Computed values

When orthorhombic HfTi2NbO8 [#44] is calculated with DFT (r2SCAN), the DOS near EF (about ±0.4 eV) is 0.352 states/eV per atom, the spin polarization P close to the Fermi level is 61.54 % and the max. atomic spin moment ms is 0.350 μB.
We ran PET-OMat-S (machine-learned potential) on trigonal NbSiC2 [#156] and found that its V/N is 12.5 Å³ per atom.
When half-Heusler YNiBi [F-43m] is calculated with hybrid DFT (HSE06), the calculated Eg (direct) is 1.463 eV.
When hexagonal WReTe4 [#187] is calculated with rev-vdW-DF2, the density is 9.500 g/cm³, the mean nearest-neighbor separation is 2.720 angstrom, the lattice parameter along the a axis is 3.594 angstrom, the cell length c is 13.76 angstrom and the average nearest-neighbor distance at the 3-coordinate Te site is 2.720 angstrom.
We ran HSE06@PBE on trigonal AlPO4 [#152] (keeping the AlAsO4 lattice) and found that its calculated Eg (direct) is 7.306 eV.
When ThCr2Si2-type LaCo2P2 [I4/mmm] is calculated with DFT (PBEsol), the net spin moment is 0.17 μ_B/atom. Experiment gives LaCo2P2 (I4/mmm) a saturation moment per atom of 0.156 μB (tetragonal, magnetic measurement).
When rhombohedral ordered MnS0.5Te0.5 [#160] is calculated with SevenNet-l3i5 (machine-learned potential), the V/N is 26.4 Å³ per atom.
We ran HSE06@PBE on monoclinic Y2GeSiO7 [#8] (ε_biax = +1.5% in the (010) plane) and found that its calculated E_gap is 6.03 eV.
We ran PBE+D3(BJ) on trigonal TaNBr [#164] (ε_biax = +3% in the (0001) plane) and found that its DOS near EF (about ±0.4 eV) is 0.542 states/eV per atom, its strain energy per atom is 30.55 meV atom⁻¹ and its direction-averaged in-plane stress σip (positive for tension) is 8.905 GPa.
We ran DFT (PBE) on RuCoSi4 [P4/mmm] (at 4 GPa) and found that its relative volume variation is -2.220 %.
We ran PBE+D3(BJ) on BeSO4 [I-4] and found that its V/N is 11.6 Å³ per atom. In the lab, it shows a volume of 11.59 Å³/atom (diffraction).
We ran DFT (r2SCAN) on hexagonal NbWSe4 [#187] (ε_biax = -3.6% in the (0001) plane) and found that its DOS near EF (about ±0.2 eV) is 0.470 states/eV per atom.
When tetragonal KLaTiO4 [#129] is calculated with DFT (r2SCAN), the lattice parameter along the a axis is 3.839 angstrom, the cell length c is 13.49 angstrom, the density is 4.841 g/cm³ and the mean nearest-neighbor separation is 2.121 angstrom. In experiments on it, a = 3.842, c = 13.47 Å (298 K, X-ray powder diffraction).
We ran DFT (r2SCAN) on tetragonal Sr2NiMoO6 [#87] (+3% [100] uniaxial strain, lateral dimensions fixed) and found that its me* is 1.20 m₀.
When rhombohedral Al2O3 [#160] (ε_biax = -1% in the (0001) plane) is calculated with PET-OMAD-S (machine-learned potential), the lowest zone-center optical phonon frequency (negative if imaginary) is 227.0 1/cm.
We ran rVV10 on rock-salt VC [#225] and found that its V/N is 9.2 Å³ per atom. Experiment gives it a volume of 9.14 Å³/atom (diffraction).